PBEsol+DMFT gives Sc₂TiMnSi₂ (P4̄m2) a maximum PM-phase persistent d-shell moment of 0.939 μB and a largest instantaneous d-shell moment m_inst of 2.206 μB.
DFT-LDA predicts that VRhMn2Se8 (P-1) (remark: doubtful: it includes the strain energy of another functional's geometry) has an E_form of -0.44 eV per atom.
GGA-PBEsol gives the (110) surface of TaNbNi (Fmmm) (8.4 Å film) a work function φ of 4.28 eV.
MS0 predicts that a neutral vacancy on the indium sublattice (V_In) in InCoSb (F4̄3m) (supercell size: 24 atoms) has a density of states N(E) averaged over approximately EF ± 0.4 eV of 0.761 states/eV per atom.
vdW-DF2 predicts that a tin substitutional on indium (Sn_In) in InGa₃N₂As₂ (Cmm2) (substitution level 1/4) has a density of states N(E) averaged over approximately EF ± 0.4 eV of 0.120 states/eV per atom.
r2SCAN meta-GGA gives a neutral vacancy on the lead sublattice (V_Pb) in K₂PbZrSe₄ (P2/m) (supercell size: 32 atoms) an average outward movement of the atoms coordinating the defect site of 0.034 angstrom and a maximum host-atom displacement of 0.162 angstrom.
HSE06+D3(BJ) predicts that TaS2 (C2/m) has a density of states N(E) averaged over approximately EF ± 0.4 eV of 0.357 states/eV per atom.
HISS gives a platinum substitutional on iron (Pt_Fe) in L12 FePd₃ (substitution level 1/8) a density of states N(E) averaged over approximately EF ± 0.4 eV of 0.322 states/eV per atom, a spin polarization around the Fermi energy of -27.29 %, a M_tot per cell of 33.47 μB and a maximum local spin moment of 3.878 μB.
HSE06 hybrid DFT predicts that an indium substitutional on zinc (In_Zn) in ZnN₆ (P1) (substitution level 1/4) has a calculated width of the largest electronic gap close to EF of 2.000 eV, a calculated ε(lowest unoccupied) − ε(highest occupied) of 1.305 eV, a M_tot per cell of 1 μB and a maximum local spin moment of 0.211 μB.
GGA-PBEsol predicts that ZrMoSi (Pnma) has a volume of 16.5 Å3/atom.
MACE-MPA-0 (machine-learned potential) predicts that delafossite LaCuO2 (R-3m) has a volume of 18.4 Å3/atom. Experiment gives LaCuO2 (R-3m) a volume of 18.10 Å³/atom (diffraction).
BEEF-vdW predicts that YFe4P10Se2 (Imm2) (close pair) (remark: doubtful: it includes the strain energy of another functional's geometry) has an E(pair) − E(isolated defects) of 0.709 eV.
MACE-MPA-0 (machine-learned potential) gives a molybdenum substitutional on tantalum (Mo_Ta) in TaC (P6₃/mmc) (substitution level 1/18) a substitution energy of 0.40 eV.
HISS+SOC predicts that a film, in (010) orientation, of Y₂ScRh₃ (approximately 14 Å thick, {110} in cubic notation, with platinum replacing the outermost rhodium) has a calculated bandgap of 0.00 eV.
r2SCAN meta-GGA predicts that a neutral vacancy on the magnesium sublattice (V_Mg) in MgAl₂Se₄ (P4̄2m) (28-atom supercell, referenced to the pure elements) has a formation enthalpy of 4.13 eV.
HSE06 hybrid DFT gives the (110) facet of MgHfPtZn (F4̄3m) (film 4.5 angstroms in thickness) a density of states N(E) averaged over approximately EF ± 0.2 eV of 0.463 states/eV per atom.
GGA-PBEsol gives a neutral vacancy on the palladium sublattice (V_Pd) in MoPd₄ (I4/m) (in the palladium-rich limit, using a cell of 30 atoms) a formation enthalpy of 2.00 eV.
PET-OMAD-S (machine-learned potential) predicts that the (100) facet of CaPd₄In₂ (P4₂/mnm) (film 11.7 angstroms in thickness) has a γ_surf of 1.05 J m-2.
r2SCAN meta-GGA gives a neutral vacancy on the indium sublattice (V_In) in Rh₂PtIn (I4/mmm) (supercell size: 32 atoms) an average outward movement of the atoms coordinating the defect site of -0.103 angstrom and a maximum host-atom displacement of 0.116 angstrom.
BEEF-vdW gives Au2In6Sn (P-3m1) (remark: doubtful: it includes the strain energy of another functional's geometry) an E_form of -0.06 eV per atom.
HSE12s predicts that Y₆GeTe₃Se₂ (C2/m) has a density of states N(E) averaged over approximately EF ± 0.4 eV of 0.360 states/eV per atom.
r2SCAN meta-GGA predicts that Ti₆RuCu₅ (P4mm) has a length of lattice vector a of 3.117 angstrom and a cell length c of 17.55 angstrom.
r2SCAN meta-GGA predicts that Hf substituting for Sc (8-fold site) in Sc4PtZn2Ga (R-3m) (1 in 16) has a length of lattice vector a of 4.687 angstrom, a cell length c of 22.91 angstrom, an avg. dopant–NN distance (8 neighbors) of 2.842 angstrom and a lattice volume change on a per-atom basis of -0.173 %.
HSE06 hybrid DFT gives Sb substituting for Ni in BaH2Ni3V2O10 (R-3m) (1 in 6) (remark: not the ground state; doubtful: the moment doesn't fit the electron count, so bands are partly filled on this k-mesh) a calculated width of the largest electronic gap close to EF of 0.253 eV, a calculated ε(lowest unoccupied) − ε(highest occupied) of 0.000 eV, a M_tot per cell of 8 μB and a maximum local spin moment of 1.709 μB.